Computed values

compound & symmetry & case & theory & remark & ionization energy [eV] & lab value \\
\hline
HfO$_2$ (hafnium oxide) & - & slab model of the (100) surface, ≈10 Å thick, O → Se substitution at the outermost O sites & DFT-r2SCAN & - & 6.0 & - \\
As1 In5 P4 (11-20) & R3m, rhombohedral & 6.4-Å-thick slab & DFT (LDA) & - & 5.3 & - \\
chalcopyrite silver gallium sulfide (110) & I-42d, tetragonal & 6.1-Å-thick slab & DFT-PBE & - & 6.0 & - \\
BN (boron nitride) & Fmm2, orthorhombic & nanosheet, 2 ML & DFT-PBE & - & 5.8 & - \\
NaBiO2 & P21/m & (001) surface, 12.9 Å film & DFT-PBE & doubtful: the cells may differ in a second way, such as a distortion that only some of them made, so their differences needn't come from the stated change & 4.4 & - \\
Ge1 Sb4 Se4 Sn1 Te4 & - & nanosheet & DFT-HSE06 & - & 5.1 & - \\
ZnO (zinc oxide) & - & (10-10) surface, 8.4-Å-thick slab & DFT (LDA) & - & 6.2 & ionisation energy = 7.82 eV ((10-10) face) \\
Se4 Te1 Zn5 (100) & I-4m2, tetragonal & 6.1-Å-thick slab & HSEsol & - & 5.9 & - \\
Ga1 In1 Mg1 O4 (11-20) & R3m, rhombohedral & 5.1-Å-thick slab & DFT (LDA) & - & 6.0 & - \\
alpha-LiAlO2 & R-3m & (11-20) surface, 14.0 Å film & PBE+D3(BJ) & - & 5.8 & - \\
AsPTe3 & C2/m & sheet, 1 layer & optB86b-vdW & - & 4.7 & - \\
Ga3AlAs2P2 & Cm & (010) surface, 7.9 Å film & DFT-PBEsol & - & 5.3 & - \\
Cr1 Ge1 Te3 & - & aluminum at the chromium position (AlCr) in a sheet, 1 of 6 replaced & DFT-PBEsol & doubtful & 5.0 & - \\
Al3 As1 P2 (100) & I-4m2, tetragonal & 9.9-Å-thick slab & HSE06@PBE & - & 6.0 & - \\
As2 Ga2 In1 P1 (11-20) & P3m1, trigonal & 4.1-Å-thick slab & DFT-PBE & - & 5.3 & - \\
HfOS (hafnium oxysulfide) & P2$_1$3, cubic & (001) surface, 5.6-Å-thick slab & DFT-PBEsol & - & 5.7 & - \\
tetragonal silicon disulfide (110) & I-42d, tetragonal & 9.7-Å-thick slab & HSEsol & - & 7.5 & - \\
MgO (magnesium oxide) & - & (001) surface, 10.5-Å-thick slab & DFT-PBEsol & - & 5.3 & MgO (Fm-3m): ionisation energy = 6.7 eV (MIES) \\
Sr2CN2Cl2 & C2/m & (100) surface, 4.8 Å film & HSE06@PBE & - & 6.0 & - \\
InN & - & (11-20) film, about 7 Å thick, with Al for the outermost In & DFT-PBEsol & - & 5.5 & - \\
zinc-blende ZnS & F-43m & (110) surface, 11.4 Å film & DFT (LDA) & - & 6.3 & ionisation energy = 7.5 eV ((110) face, photoemission) \\
Sb$_2$S$_3$ (antimony trisulfide) & C2/m, monoclinic & nanosheet, 2 ML & PBE+D3(BJ) & - & 5.9 & - \\
Pt1 Se4 Sn1 & P2$_1$/m, monoclinic & nanosheet, 1L nanosheet & DFT (LDA) & - & 5.7 & - \\
hexagonal lithium iodide (10-10) & - & 15.8-Å-thick slab & PBE+D3(BJ) & - & 6.5 & LiI (Fm-3m): ionisation energy = 7.3 eV (photoemission threshold) \\
Hg2 Te3 Zn1 (010) & Imm2, orthorhombic & 20.6-Å-thick slab & DFT-r2SCAN & - & 5.2 & - \\
Al2 N5 Sc3 (110) & I4/mmm, tetragonal & 4.3-Å-thick slab & DFT-PBEsol & - & 3.6 & - \\
Si$_3$N$_4$ (silicon nitride) & - & slab model of the (0001) surface, ≈7 Å thick, N → P substitution at the outermost N sites & DFT-PBE & - & 5.8 & - \\
Cs2NaInCl6 & Fm-3m & (110) surface, 14.8 Å film & PBEsol+D3 & - & 6.7 & - \\
zinc-blende AlAs & F-43m & (110) surface, 4.0 Å film & DFT-r2SCAN & - & 5.9 & AlAs (F-43m): ionisation energy = 6 eV \\
ferroelectric lithium niobate (11-20) & - & 7.7-Å-thick slab & HSE06@PBE & - & 8.3 & - \\
Mg1 S1 Se1 Zn1 (11-20) & R3m, rhombohedral & 4.0-Å-thick slab & DFT-r2SCAN & - & 6.3 & - \\
1T-platinum diselenide & - & nanosheet, 2 ML & rev-vdW-DF2 & - & 4.9 & - \\